DFT results

Crystal	Space group	System	Theory	Result	expt.
tetragonal CrAl₂C₂	I-42d	no spin	r2SCAN meta-GGA	volume per atom 11.0 Å3/atom	-
CeNiSb	P63/mmc	-	r2SCAN meta-GGA	ΔHf -0.91 eV atom⁻¹	-
orthorhombic Zr₂Ni₃Si₄(101) surface	Cmce	no spin	r2SCAN meta-GGA	work function 4.36 eV	-
CsCu3O2	P-3m1	-	r2SCAN meta-GGA	bulk modulus K 21 GPa	-
GaTiTeSeSCl	P-3m1	-	r2SCAN+D4	crystal density 4.31 g/cm^3	-
cubic NiSe	F-43m	-	r2SCAN meta-GGA	volume per atom 18.4 Å3/atom	NiSe (P63/mmc): volume = 15.55 Å³/atom (diffraction)
orthorhombic RbLaZnTe₃	Cmcm	-	r2SCAN meta-GGA	crystal density 4.94 g/cm^3; energy relative to competing phases 13 meV/atom; cohesive energy 3.51 eV atom⁻¹	-
tetragonal CaSb₂O₄	P4₂/mbc	-	r2SCAN+rVV10	volume per atom 18.3 Å3/atom	-
Co24OsPt23	Cm	(31-1) surface, slab: large	r2SCAN meta-GGA	ΔE_ads(H₂O) at the r²SCAN level -0.54 eV; ΔE_ads(NH₃) at the r²SCAN level -1.34 eV; r2SCAN adsorption energy difference (H₂O minus NH₃) 0.80 eV	-
monoclinic RbNaGe₂O₅	P2₁	-	derived from HSE06, and from the study of self-trapping (r2SCAN, with the carrier's self-interaction removed), with any spin-orbit correction	calculated energy gap, corrected for any spin-orbit coupling, minus the depth of the self-trapped hole (STH) state measured from the VBM 2.31 eV	-
monoclinic KBi₃O₅	Pc	-	HSE06 hybrid DFT	calculated energy band gap 2.96 eV	-
tetragonal Hf₂ZrCN₂	P4/nmm	-	r2SCAN meta-GGA	calculated energy band gap 0.00 eV	-